DFT results

stannite Cu2CdSnS4 in I-42m, Ag substituting for Cu, 1 in 8 | CAM-B3LYP (remark: doubtful) | theoretical largest E_g near the Fermi energy: 3.672 eV; vs measured: undoped Cu2CdSnS4 (I-42m): band gap 1.38 eV
SrY2Al9 in R-3m, Ba substituting for Sr, 1 in 4 | HSE06 hybrid DFT | near-Fermi-level density of states (DOS, window half-width ≈ 0.4 eV): 0.363 states/eV per atom
CeCo2P2 in I4/mmm, No. 139, neutral vacancy on the Ce sublattice, 25-site supercell | OFR2 | near-Fermi-level density of states (DOS, window half-width ≈ 0.4 eV): 0.971 states/eV per atom | spin polarization near the Fermi level: -13.40 % | net spin magnetization integrated over the cell: 6.014 μ_B | highest spin moment of any atom: 0.749 μ_B
Sr2NiTeO6 in I4/m, No. 87 | HSEsol (remark: not the ground state) | theoretical largest E_g near the Fermi energy: 3.512 eV | theoretical gap between the highest occupied and lowest unoccupied levels: 3.512 eV | highest spin moment of any atom: 1.739 μ_B; vs measured: Sr2NiTeO6 (C2/m): optical gap 3.97 eV (at room temperature, by diffuse reflectance, on a powder)
stannite-type Cu2HgSnTe4, substitutional As impurity at the Hg site, 1-in-4 replacement | r2SCAN meta-GGA | lattice parameter a: 6.281 Å | cell parameter along the c axis: 12.34 Å | average distance from the impurity site to the 4 nearest atoms: 2.836 Å | relative change in mean atomic volume: 0.498 %
ScIr2Ga4 in R-3m | rev-vdW-DF2 | near-Fermi-level density of states (DOS, window half-width ≈ 0.4 eV): 0.465 states/eV per atom
CaMnF6 in C2/m, No. 12, (100) face, 7.8 Å thick film | HSEsol (remark: doubtful: the result may have an error that comes from the set-up or the analysis) | highest spin moment of any atom: 2.577 μ_B
RaAg2SiSe4 in I222, (001) surface, 4.2 Å film | GGA-PBEsol | VBM depth below vacuum: 5.4 eV